{"compound": "MgGeO3", "space_group": "R32", "experimental value": "MgGeO3 (Pbca): optical gap = 5.68 eV (polycrystal, 295 K, diffuse reflectance)", "method": "GW (G₀W₀@HSE06)", "calculated band gap [eV]": 6.19}
{"compound": "Zr2HfS3Se3", "space_group": "P3m1, trigonal", "system": "using the TiZr2S3Se3 cell parameters", "method": "MN12-SX", "calculated band gap [eV]": 1.29}